Computed values

When Be2F8LiNa3 (P21/c, no. 14) is calculated with HSE06, the calculated band gap is 9.6 eV.
We ran r2SCAN+rVV10 on B3ON2H (Cm) and found that its calculated band gap is 5.4 eV.
When WO3 (P21/c) is calculated with HSEsol, the calculated band gap is 3.1 eV. When WO3 (phase not stated) is measured, the band gap is 2.7 eV (indirect, approximate).
We ran HSE06 on In2GaAlP4 (I-42m) and found that its calculated band gap is 2.2 eV. When Al0.25Ga0.25In0.5P (alloy, F-43m) is measured, the band gap is 2.25 eV (disordered alloy, at direct-indirect crossover composition).
When W2SeS3 (P-6m2) is calculated with HSE06+D3, the calculated band gap is 1.3 eV.
When molybdenum boron carbide (Mo2BC) (Cmcm, no. 63) is calculated with r2SCAN, the calculated band gap is 0.0 eV. Measurements on Mo2BC (Cmcm) find a band gap of 0 eV (a metal, no gap).
When AgCdCsSeTe (Pnma, no. 62) is calculated with HSE06+D3, the calculated band gap is 1.1 eV.
When Ba3MgS3Te2 (P63/m, no. 176) is calculated with r2SCAN+rVV10, the calculated band gap is 0.2 eV.
When O11Sc2Si4 (C2/c, no. 15) is calculated with HSE06, the calculated band gap is 6.8 eV.
We ran HSE06 on calcite-type titanium(III) borate and found that its calculated band gap is 2.5 eV.
We ran r2SCAN on Mo3O12Rb2Te (P31c, no. 159) and found that its calculated band gap is 3.0 eV.
When LaB3O6 (C2) is calculated with r2SCAN, the calculated band gap is 5.3 eV.
We ran HSE06 on cadmium(II) selenide (CdSe) (P42/mnm, no. 136) and found that its calculated band gap is 1.6 eV. Experimentally, CdSe (P63mc) has a band gap of 1.73 eV (bulk).
When baddeleyite-type niobium(V) oxynitride (P21/c, no. 14) is calculated with HSE06, the calculated band gap is 2.8 eV. As measured, NbON (P21/c) has a band gap of 2.1 eV (film).
We ran DD-r2SCANH with spin-orbit coupling on Ba2HfS4 (I4/mmm, no. 139) and found that its calculated band gap is 2.0 eV.
When CePd6O8 (Pm-3) is calculated with HSE06, the calculated band gap is 0.5 eV.
When BiCoTe (P213, no. 198) is calculated with r2SCAN+rVV10, the calculated band gap is 0.3 eV.
When strontium metagermanate (SrGeO3) (Pm-3m, no. 221) is calculated with r2SCAN, the calculated band gap is 0.9 eV. As measured, SrGeO3 (Pm-3m) has a band gap of 2.7 eV (cubic perovskite).
When olivine GeInLiO4 is calculated with HSE06, the calculated band gap is 4.3 eV.
We ran DD-RSH-CAM with spin-orbit coupling on AlGa4In3S8Se12 (P1, no. 1) and found that its calculated band gap is 2.6 eV.
We ran HSE06 on AsCu2NaS4 (Pmn21, no. 31) and found that its calculated band gap is 1.9 eV.
When SnSr4Te5 (R-3m, no. 166) is calculated with HSE06, the calculated band gap is 2.0 eV.
When Y6BeI12 (P-1) is calculated with HSE06, the calculated band gap is 0.7 eV.
When MnNi9O24Ti6 (R3, no. 146) is calculated with r2SCANh, the calculated band gap is 2.0 eV.
We ran HSE06 on GeHf2O12Ti3 (Pc, no. 7) and found that its calculated band gap is 4.7 eV.
When indium(II) sulfide (InS) (P63/mmc, no. 194) is calculated with r2SCAN, the calculated band gap is 1.3 eV. When InS (β, orthorhombic, Pnnm) is measured, the band gap is 2.07 eV (indirect).
When SSb2Te2 (R-3m, no. 166) is calculated with r2SCAN+rVV10, the calculated band gap is 0.3 eV.
We ran HSE06 on AlInO3 (Pnma, no. 62) and found that its calculated band gap is 4.4 eV.
We ran PBEsol on B8MnOs3 (P63/mmc, no. 194) and found that its calculated band gap is 0.0 eV.
When thulia (Tm2O3) (R-3c, no. 167) is calculated with HSE06 (remark: 4f levels left out), the calculated band gap is 6.1 eV. Experimentally, Tm2O3 (Ia-3) has a band gap of 5.4 eV (optical edge).
When C35H4 (P-1, no. 2) is calculated with HSE06, the calculated band gap is 0.1 eV.
When Cs2MgHgBr6 (Fm-3m) is calculated with HSE06, the calculated band gap is 1.8 eV.